First-principles data

Calculations on the (11-20) facet of Hg<sub>4</sub>CdSeTe<sub>4</sub> in R3m, rhombohedral (6.8 Å slab) with r2SCAN+rVV10 yield an E<sub>vac</sub> − E<sub>VBM</sub> of 5.2 eV. With optB88-vdW, we obtain for a nanosheet of alpha-SnSe in Pnma, orthorhombic (4L) a theoretical band gap of 0.7 eV. In the lab, SnSe (alpha phase monolayer, staggered black-phosphorus type, Pnma) shows a band gap of 2.12 eV (monolayer, film, 4.2 K, scanning tunneling spectroscopy). Calculations on a nanosheet of Ge<sub>4</sub>STe<sub>3</sub> with HSE06 yield an E<sub>vac</sub> − E<sub>VBM</sub> of 4.2 eV. Calculations on CsCl-type RuAl with PBE yield an atomic volume of 14 Å3/atom. When it is measured, the volume is 13.39 Å³/atom (diffraction). Calculations on P substituting for S (site 3 of 4) in HfSnS4 in P3m1 (1 in 16) with HSEsol (remark: doubtful: a missing or small moment may come from starting with too little spin, or none) yield a total spin magnetic moment of the cell of 0.000 μB and a maximum spin magnetic moment on a single atom of 0.000 μB. With PBE, we obtain for a Bi substitutional on Ti (BiTi) (site 1 of 2) in ZrTi<sub>4</sub>N<sub>5</sub> in Immm, orthorhombic (12.5% Bi-doped) a density of states N(E) averaged over approximately E<sub>F</sub> ± 0.4 eV of 0.438 states/eV per atom. Calculations on a B substitutional on Si (BSi) in sinoite (Si<sub>2</sub>N<sub>2</sub>O) (1 out of 12) with PBE yield a maximum spin magnetic moment on a single atom of 0.199 μB. With PBE, we obtain for the (11-20) facet of wurtzite SiGe in P6<sub>3</sub>mc, hexagonal (H-terminated 11.9 Å slab) an E<sub>vac</sub> − E<sub>VBM</sub> of 4.5 eV. With PBEsol, we obtain for the (010) facet of ZrTi<sub>2</sub>N<sub>3</sub> in Immm, orthorhombic (4.4 Å slab) a density of states N(E) averaged over approximately E<sub>F</sub> ± 0.2 eV of 0.512 states/eV per atom. With rev-vdW-DF2, we obtain for a Zn substitutional on Al (ZnAl) in Ga<sub>4</sub>Al<sub>2</sub>P<sub>5</sub>N in C2, monoclinic (1 out of 6) (remark: doubtful: it includes the strain energy of another functional's geometry) a substitution energy of 1.7 eV. With MACE-MPA-0 (machine-learned potential), we obtain for Al3GaAs4 in P-43m an atomic volume of 23 Å3/atom. Calculations on a Hg substitutional on Ga (HgGa) in Li<sub>2</sub>Ga in Cmcm, orthorhombic (1 out of 12) with PBEsol yield a density of states N(E) averaged over approximately E<sub>F</sub> ± 0.4 eV of 0.263 states/eV per atom.